Calculated properties

At the DFT (LDA) level, IrPdGe (space group P4/nmm) (+2% biaxial strain in the (100) plane, other dimensions held) shows a N(E) within ~0.2 eV of E_F of 0.646 states/eV per atom.
According to MVS, CoIr2Nb (space group Cmcm, orthorhombic) has a N(E) within ~0.2 eV of E_F of 0.525 states/eV per atom.
In the lab, SiSe2 (Ibam) shows a = 5.76, b = 6.03, c = 9.76 Å (diffraction, on the paper's own axes). In the lab, SiSe2 (Ibam) at ambient pressure shows a density of 3.65 g/cm³. At the HSE06+D3 level, SiSe2 (space group Ibam, orthorhombic) (at 2 GPa) shows a lattice parameter a of 5.630 angstrom, a cell parameter along the c axis of 5.765 angstrom, a mass density of 4.008 g/cm³, an average nearest-neighbor distance of 2.265 angstrom, a minimum first-shell distance around Si of 2.265 angstrom and a distance from Si to its farthest first-shell neighbor of 2.265 angstrom.
In experiments on unstrained TiPbO3 (I4/m), the volume is 14.65 Å³/atom (293 K, diffraction). At the DFT-PBEsol level, pre-perovskite TiPbO3 (space group I4/m, tetragonal) (-2.4% uniaxial strain along [001]) shows a V/N of 14.5 A^3/atom.
According to WC, Sn4N5 (space group C2/m, monoclinic) (remark: doubtful: it includes the strain energy of another functional's geometry) has a ΔE_f of 0.13 eV/atom.
At the DFT (LDA) level, NaTmSe2 (space group R-3m) shows a net magnetization of 0.45 μB per atom.
At the DFT (LDA) level, Au3Cr (space group Pm-3m, cubic) (spins parallel) shows a V/N of 16.0 A^3/atom.
At the HSE06+D3 level, GeCl3 (space group R-3, rhombohedral) shows a V/N of 33.1 A^3/atom.
At the DFT-PBEsol level, Fe3Ir2Ni5 (space group P3m1) (on the lattice of Fe3Co2Ni5) shows a N(E) within ~0.2 eV of E_F of 1.306 states/eV per atom, a degree of spin polarisation around E_F of -9.36 % and a maximum atom-resolved spin moment of 2.238 Bohr magnetons.
Measurements on unstrained Si (Ia-3) find a volume of 18.26 Å³/atom (diffraction). At the DFT-PBEsol level, Si (space group Ia-3, cubic) (+2.4% uniaxial strain along [001]) shows a V/N of 18.3 A^3/atom.
According to DFT-PBEsol, MnNi2 (space group P21/m) (+1.5% uniaxial strain along [100]) has a V/N of 10.8 A^3/atom.
At the DSH level, WLi8Se3O16 (space group P2, monoclinic) shows a theoretical direct band gap of 6.180 eV and a median energy of optical excitations of 13.45 eV.
At the DFT-PBEsol level, cubic perovskite UKO3 shows a net magnetization of 0.20 μB per atom.
According to DFT (r2SCAN), BiAuCa (space group P63/mmc, hexagonal) has a mass density of 9.029 g/cm³, an average nearest-neighbor distance of 2.993 angstrom, a lattice parameter a of 4.788 angstrom, a cell parameter along the c axis of 8.265 angstrom and an average distance from the Au site to its 3 nearest neighbors of 2.764 angstrom.
According to SCAN, NiPt2Hf3Si3 (space group Imm2, orthorhombic) has a conduction-band effective mass of 0.93 m_e.
According to DFT (r2SCAN), Li2RbCsSSe (space group Amm2, orthorhombic) has a conduction-band effective mass of 0.37 m_e.
According to hybrid DFT (HSE06), Al2In5As3Sb4 (space group R3m, rhombohedral) (on the lattice of Ga5Al2As3Sb4) has a theoretical VBM–CBM gap of 0.54 eV.
According to DFT-PBEsol, Sc4TaNbCo6 (space group I4/mmm) has a single-crystal elastic constant C13 of 96.34 GPa, a single-crystal elastic constant C33 of 222.8 GPa, a single-crystal elastic constant C44 of 56.93 GPa, a maximum atom-resolved spin moment of 0.630 Bohr magnetons, an isotropic Poisson ratio (VRH) of 0.320 and a longitudinal sound velocity v_l (polycrystalline) of 5.312 km/s.
At the Stillinger-Weber (force field) level, Zn2Hg3Te5 (space group I-4m2) shows a bulk modulus K of 46 GPa.
At the DFT (r2SCAN) level, BiZn2CdSb (space group P-3m1, trigonal) (-1% biaxial strain in the (0001) plane) shows a lattice strain perpendicular to the (0001) planes of 0.834 %.
At the MACE-MPA-0 (machine-learned potential) level, hexagonal TaSi2 (+1% uniaxial strain along [11-20]) shows a strain energy E_s of 1.818 meV per atom and an applied uniaxial stress (σ > 0 for tension) of 4.006 GPa.
At the MACE-MPA-0 (machine-learned potential) level, Sn3Si2C3 (space group Fmm2, orthorhombic) shows a ΔE_f of 0.48 eV/atom.
At the optB88-vdW level, C10H6F6N2O2 (space group P-1, triclinic) shows a theoretical direct band gap of 2.988 eV.
According to PET-OMat-S (machine-learned potential), Co7Mo3W2Ta (space group R3m, rhombohedral) has a Hill-averaged shear modulus G_H of 108.5 GPa, a polycrystalline Young's modulus (Hill) of 281.3 GPa, a single-crystal elastic constant C11 of 399.6 GPa, a single-crystal elastic constant C12 of 168.8 GPa, a single-crystal elastic constant C13 of 131.7 GPa and a single-crystal elastic constant C33 of 409.7 GPa.